Computed values

Calculations on Mg₅FeNi₂O₈ (space group P4/mmm, no. 123) with MACE-MPA-0 (machine-learned potential) (remark: not the ground state) yield a G_VRH of 83.86 GPa, a Young's modulus E in the Hill approximation of 208.8 GPa, a second-order elastic constant C11 of 224.9 GPa, a second-order elastic constant C12 of 97.94 GPa, a second-order elastic constant C13 of 90.75 GPa and a second-order elastic constant C33 of 219.4 GPa. Calculations on N (space group P4₂/mnm, no. 136) with sX-LDA yield a calculated direct gap Eg,dir of 9.114 eV. In the lab, N2 (Pa-3) shows an optical gap of 8.5 eV (film, 6 K, VUV absorption). Calculations on Co2Ir6Ni (space group Fmmm) (on the lattice of Co2Pt6Ni) with r2SCAN yield an electronic DOS in a window of about ±0.2 eV centered on the Fermi energy of 1.141 states/eV per atom, a spin polarisation of the electronic states near the Fermi level of -2.25 % and a largest on-site spin moment of 2.014 μB. Calculations on coesite (SiO₂) (space group C2/c, no. 15) (+0.8% isotropic strain within the (010) plane) with r2SCAN yield a volume per atom of 11.6 Å^3/atom. Experiment gives unstrained SiO2 (C2/c) a volume of 11.39 Å³/atom (diffraction).